PBE0 run on Ti2GeC MAX phase (P63/mmc) finished: average volume per atom = 13.1 Å³ per atom
revPBE+D3 run on α-Zr (P63/mmc) finished: average volume per atom = 22.1 Å³ per atom; vs experiment: volume = 23.28 Å³/atom (diffraction)
PET-OMATPES (a learned potential that was trained on r²SCAN), at its own relaxed structure and not DFT's run on tetragonal uranium disilicide (I4_1/amd, no. 141) finished: average volume per atom = 18.3 Å³ per atom; vs experiment: volume = 18.14 Å³/atom (diffraction)
AM05 run on cubic gadolinium hexaboride (Pm-3m, no. 221) finished: average volume per atom = 9.8 Å³ per atom; vs experiment: volume = 9.93 Å³/atom (diffraction)
revPBE run on AlB2-type CrB2 (P6/mmm) finished: average volume per atom = 7.8 Å³ per atom; vs experiment: volume = 7.82 Å³/atom (diffraction)
r²SCAN+rVV10 run on alpha-silver orthovanadate finished: average volume per atom = 14.1 Å³ per atom; vs experiment: volume = 14.58 Å³/atom (100 K, diffraction)
PBE+D3 run on Y3Ga5O12 (Ia-3d) finished: average volume per atom = 11.7 Å³ per atom; vs experiment: volume = 11.55 Å³/atom (diffraction)
DFT (r2SCAN) run on C15 ytterbium dialuminide finished: average volume per atom = 20.0 Å³ per atom
vdW-DF-cx run on rhombohedral dicalcium nitride (R-3m, no. 166) finished: average volume per atom = 23.2 Å³ per atom; vs experiment: volume = 24.02 Å³/atom (298 K, diffraction)
B3LYP run on cubic sodium bromate (P2_13, no. 198) finished: average volume per atom = 15.6 Å³ per atom; vs experiment: volume = 15.09 Å³/atom (diffraction)
revPBE run on beta-iron monoboride (Pnma, no. 62) finished: average volume per atom = 8.1 Å³ per atom; vs experiment: volume = 8.23 Å³/atom (300 K, diffraction)
PBE+D3 run on L12-ordered CoPt3 finished: average volume per atom = 14.2 Å³ per atom; vs experiment: volume = 14.06 Å³/atom (diffraction)
B3LYP run on monoclinic tungsten violet oxide (P2/m, no. 10) finished: average volume per atom = 13.4 Å³ per atom; vs experiment: volume = 13.13 Å³/atom (diffraction)
LAK run on BeBr2 (Ibam) finished: average volume per atom = 26.9 Å³ per atom; vs experiment: volume = 26.77 Å³/atom (diffraction)
MS2 run on triclinic copper(II) tungstate finished: average volume per atom = 11.2 Å³ per atom; vs experiment: volume = 11.10 Å³/atom (diffraction)
rVV10 run on tetragonal dimanganese boride finished: average volume per atom = 8.9 Å³ per atom; vs experiment: volume = 9.29 Å³/atom (diffraction)
DFT-PBE run on 1T-titanium ditelluride (P-3m1, no. 164) finished: average volume per atom = 28.6 Å³ per atom; vs experiment: volume = 26.76 Å³/atom (diffraction)
vdW-DF3-opt2 run on Li (Im-3m) finished: average volume per atom = 19.9 Å³ per atom; vs experiment: volume = 21.63 Å³/atom (293 K, diffraction)
revTPSS run on tetragonal Cr5B3 (I4/mcm, no. 140) finished: average volume per atom = 9.0 Å³ per atom; vs experiment: volume = 9.18 Å³/atom (diffraction)
AM05 run on Cs2CdGe3S8 (P212121) finished: average volume per atom = 31.4 Å³ per atom; vs experiment: volume = 28.32 Å³/atom (293 K, diffraction)
PBE0 run on AgInTe2 (I-42d) finished: average volume per atom = 34.1 Å³ per atom; vs experiment: volume = 33.02 Å³/atom (diffraction)
PBEsol, at 300 K with vibrations, on the crystal relaxed again in that run on MnWO4 (P2/c) finished: average volume per atom = 11.2 Å³ per atom; vs experiment: volume = 11.58 Å³/atom (diffraction)
r²SCAN, at 300 K with vibrations run on hexagonal chromium gallium carbide (P6_3/mmc, no. 194) finished: average volume per atom = 12.0 Å³ per atom
revTPSS run on B2 cobalt aluminide finished: average volume per atom = 11.2 Å³ per atom